| Compound | Symmetry | System | experiment | Functional | Remark | Result |
|---|---|---|---|---|---|---|
| CsKSBr3I3 | R3m, rhombohedral | - | - | DFT-PBEsol | - | density 4.322 g/cm^3; mean nearest-neighbour (NN) spacing 2.831 Å; cell length a 7.633 Å; unit-cell parameter c 18.84 Å; mean nearest-neighbour (NN) distance of potassium for a coordination number of 12 3.839 Å; mean nearest-neighbour (NN) distance of cesium for a coordination number of 12 3.828 Å |
| As2S3 | C2/m, monoclinic | substitutional silicon impurity at the arsenic site (6-fold site), site fraction 1/12 | undoped As2S3 (amorphous): optical gap = 2.32 eV (300 K, liquid quenched) | rVV10 | - | computed largest Eg near the Fermi energy 0.865 eV; computed occupied-unoccupied gap 0.000 eV |
| Hf3Ti2N5 | R-3m, rhombohedral | neutral hafnium monovacancy (site 2 of 2), 40-atom host supercell, chemical potentials taken from the elemental phases | - | PET-MAD-S 1.6 (machine-learned potential) | - | ΔEf 2.65 eV |
| ZrTiSi4(010) | P21/m, monoclinic | thickness t = 7.3 Å | - | PET-MAD-S 1.6 (machine-learned potential) | - | E_surf 1.74 J/m² |
| ZrSSe | P-3m1 | sheet, 2 layers | - | PBE+D3(BJ) | - | electron affinity (EA) 5.21 eV |
| Ga2AlN3 | Imm2 | (010) surface, 19.1 Å film | Ga2AlN3 (alloy, P63mc): band gap = 4.09 eV (film, photoluminescence peak) | DFT-r2SCAN | - | computed band gap 2.52 eV |
| InAlS3 | Cm, monoclinic | freestanding sheet, 3 ML | - | PBEsol+D3(BJ) | doubtful | electron affinity (EA) 5.50 eV |
| Sn3SiGe4 | P3m1, trigonal | substitutional antimony impurity at the germanium site (next to 1 Ge and 3 Si), doped with 6.25% antimony | - | PBE0 | - | computed occupied-unoccupied gap 0.000 eV |
| In2PBr | Pmn21, orthorhombic | freestanding sheet, thickness 1 layer | - | PBE+D3(BJ) | doubtful: the gap is so narrow that the bands may be inverted | CBM effective mass 0.28 mₑ |
| GeSi3C3Sn | P3m1, trigonal | substitutional aluminum impurity at the silicon site (next to 3 C), site fraction 1/12 | - | DFT-PBEsol | - | cell length a 3.360 Å; unit-cell parameter c 11.51 Å; average distance from the dopant site to its 3 nearest neighbors 2.075 Å; volume change per atom 0.560 % |
| CuAu-type LiBi(110) | - | thickness t = 7.1 Å | - | optB86b-vdW | - | mean density of states in a window of roughly ±0.2 eV centred on EF 0.522 states/eV per atom |
| Ti2Sn2S4TeSe3 | - | freestanding sheet | - | r2SCAN+D3(BJ)-ATM | doubtful | E_vac − EF 5.95 eV |